DFT results

PBEsol gives InB2As3 [Imm2, orthorhombic] (remark: doubtful: it relaxed to a cell whose proportions differ from the given one's by over 8%) a bulk modulus of 99 GPa.
PBEsol predicts that the point defect Al_Cu in Cu2SiTe4 [P-42m, tetragonal] (1-in-8 replacement) has a substitution energy of -1.04 eV.
HSE06 predicts that the (010) surface of Au2Ag6Sb [Immm] (17.4 Å film) has a calculated band gap of 0.00 eV.
TASK gives HfZrMoIr(110) surface [F-43m, cubic] (9.2 Å thick) a density of states within about 0.2 eV of the Fermi level of 0.947 states/eV per atom.
HSE06 gives the point defect P_C (site 4 of 4) in GeSi3C3Sn [C2, monoclinic] (1-in-12 replacement) a substitution energy of -0.62 eV.
HSE06 predicts that a (110) film of La2AgCu (about 8 Å thick, with Li for the outermost Ag) has a work function of 3.02 eV.
HSE06 predicts that the point defect V_Bi^{0} in a sheet of BiSeBr (calculated in a cell of 36 atoms) has a height between the outermost atoms of 3.695 Å, a mean outward shift of the defect site's first shell of neighbours of 0.107 Å and a largest shift of a host atom of 0.628 Å.
BEEF-vdW predicts that ScAu2Si(001) surface [Cmcm, orthorhombic] (13.9 Å thick) (remark: doubtful: it includes the strain energy of another functional's geometry) has a surface energy of 1.30 J/m².
r2SCAN gives a film, in (001) orientation, of Y2GeSb (thickness ≈ 8 Å, indices referred to the ordered cell) a density of states within about 0.2 eV of the Fermi level of 0.341 states/eV per atom.
r2SCAN predicts that Ti4PdAu [P4/mmm, tetragonal] has an elastic constant C33 of 159.5 GPa, an elastic constant C44 of 88.67 GPa, a Poisson's ratio (Hill average) of 0.337, a longitudinal speed of sound in a polycrystal of 5.145 km/s, a transverse speed of sound in a polycrystal of 2.554 km/s and an elastic Debye temperature of 335.4 K.
HSE06 gives anti-ThCr2Si2-type Gd2BiO2(100) surface (5.8 Å thick) (remark: doubtful) a spin polarisation near the Fermi level of 5.11 %.
r2SCAN gives LiTlSe2(110) surface [I-42d, tetragonal] (10.5 Å thick) an ionization potential of 6.15 eV.
HISS gives the point defect Zr_Ti in TiGaAl [I41/amd, tetragonal] (1-in-8 replacement) a density of states within about 0.4 eV of the Fermi level of 0.295 states/eV per atom.
SCAN predicts that CuAg3 [P63/mmc, hexagonal] (remark: doubtful: it includes the strain energy of another functional's geometry) has a formation energy of 0.09 eV per atom.
PBEsol predicts that the point defect In_C (site 3 of 3) in Ag2CO3 [P-6, hexagonal] (1-in-6 replacement) has a calculated widest gap near the Fermi level of 0.340 eV and a calculated gap between filled and empty levels of 0.000 eV. Experiment gives Ag2CO3 (P21/m) an optical gap of 2.36 eV (from a Tauc plot for an indirect gap, at an unstated temperature, by diffuse reflectance, on a powder).
HSE06 gives SrVZnF6 [P312] a calculated band gap of 2.80 eV.
PBEsol predicts that Ni5Cu(101) surface [P4/mmm, tetragonal] (7.2 Å thick) has a mean distance to the nearest neighbour of 2.375 Å, a distance between the film's outermost nuclei of 6.130 Å and a shortest distance between two atoms of 2.323 Å.
r²SCAN+D3(BJ) predicts that NbTeI3 [P2/c] has a mean spacing of the layers of 7.476 Å.
PBEsol gives the (100) surface of Ti2Ni2Al [P4/mbm] (6.7 Å film) a surface energy of 2.53 J/m².
mBEEF predicts that RbAuS2 [Cmcm, orthorhombic] (remark: doubtful: it includes the strain energy of another functional's geometry) has a formation energy of -0.75 eV per atom.
rev-vdW-DF2 gives MgZr(101) surface [P4/nmm, tetragonal] (8.7 Å thick) a work function of 3.72 eV.
PET-OMAD-S (machine-learned potential) predicts that chalcopyrite BeGeN2 has a shear modulus (Hill average) of 140.8 GPa, a Young's modulus (Hill average) of 340.6 GPa, an elastic constant C11 of 315.1 GPa, an elastic constant C12 of 130.5 GPa, an elastic constant C13 of 135.1 GPa and an elastic constant C33 of 331.8 GPa.
MACE-MPA-0+D3(BJ) (machine-learned potential) predicts that the point defect V_Cl^{0} (1-fold site) in TaCl3Br [Immm, orthorhombic] (30 atoms per supercell, pure elements as reference) has a formation energy of 2.91 eV.
vdW-DF-C09 predicts that Hf2ZrS2Se4 [C2/m, monoclinic] has a calculated band gap of 0.54 eV.